Simulation summary

L10 TiGa (P4/mmm), +1.2% uniaxial strain along [001] by r²SCAN => atomic volume 15.6 Å3/atom
orthorhombic CSi11 (Pmm2) by PET-OMAD-S (machine-learned potential) => atomic volume 18.1 Å3/atom
HAlO2 (Pmn21) by SCAN => atomic volume 7.0 Å3/atom; vs lab value: volume 7.05 Å³/atom (diffraction)
LiAgB2Si2 (P-3m1), at 3 GPa by BLYP => atomic volume 14.0 Å3/atom
trigonal Ga2In2N3As (P3m1), at 2 gigapascals by r2SCAN+D3(BJ) => atomic volume 15.7 Å3/atom
orthorhombic TaTi3Si4 (Pmmm), -2.4% axial strain in the [001] direction by MACE-MPA-0 (machine-learned potential) => atomic volume 14.8 Å3/atom
hexagonal Al2Ta (P6222) by PET-OMat-S (machine-learned potential) => atomic volume 16.8 Å3/atom
Na4Cl3Br (P4/mmm) by GGA-PBEsol => atomic volume 21.5 Å3/atom
orthorhombic ZrGeO4 (zirconium germanate) (Pmn21), under biaxial strain of -1.5% in the (100) plane by rigid-ion Morse (force field) => atomic volume 10.9 Å3/atom; vs lab value: unstrained ZrGeO4 (I41/a): volume 10.41 Å³/atom (diffraction)
tetragonal SnCdS2 (P4mm), at 0.5 gigapascals by rev-vdW-DF2 => atomic volume 23.9 Å3/atom
tetragonal TiNi (nitinol) (P4/nmm), at 7.5 gigapascals by GGA-PBE => atomic volume 13.1 Å3/atom; vs lab value: TiNi (P21/m) at ambient pressure: volume 13.69 Å³/atom (diffraction)
rhombohedral Fe4ZnCaO8 (R3m), -1.5% axial strain in the [1-100] direction by SevenNet-0 (machine-learned potential) => atomic volume 11.7 Å3/atom
rutile tin dioxide, -3% axial strain in the [001] direction by DFT-LDA => atomic volume 12.1 Å3/atom; vs lab value: unstrained SnO2 (P42/mnm): volume 11.91 Å³/atom (diffraction)
BiSb3Se6 (Cm) by PBE+D3(BJ) => atomic volume 26.8 Å3/atom
SnGe3 (P3m1) by SevenNet-l3i5 (machine-learned potential) => atomic volume 26.5 Å3/atom
matlockite-type bismuth oxybromide by DFT-LDA => atomic volume 19.8 Å3/atom; vs lab value: volume 20.64 Å³/atom (diffraction)
orthorhombic SnTi2Ba3O9 (Cmm2) by SevenNet-l3i5 (machine-learned potential) => atomic volume 13.8 Å3/atom
trigonal AlGaInP3 (P3m1), under biaxial strain of +1% in the (0001) plane by PET-OMat-S (machine-learned potential) => atomic volume 23.0 Å3/atom
orthorhombic ordered Sn0.5Ge0.5Se (Pmn21), under biaxial strain of +1.6% in the (010) plane by rev-vdW-DF2 => atomic volume 25.9 Å3/atom
matlockite-type SrFCl by PBE+D3(BJ) => atomic volume 20.1 Å3/atom; vs lab value: volume 19.74 Å³/atom (diffraction)
3C-SiC (F-43m), at 10 GPa by Vashishta (force field) => atomic volume 9.9 Å3/atom; vs lab value: SiC (F-43m) at ambient pressure: volume 10.35 Å³/atom (diffraction)
rhombohedral Ba2PCl (R-3m), under biaxial strain of -1.5% in the (10-10) plane by AM05 => atomic volume 34.5 Å3/atom; vs lab value: unstrained Ba2PCl (R-3m): volume 35.15 Å³/atom (diffraction)
Mg2Cd2O3S (P4/mmm) by GGA-PBEsol => atomic volume 13.5 Å3/atom
monoclinic ordered Sn0.25Ge0.75S0.25Se0.75 (Pm), +1.2% axial strain in the [010] direction by rev-vdW-DF2 => atomic volume 23.9 Å3/atom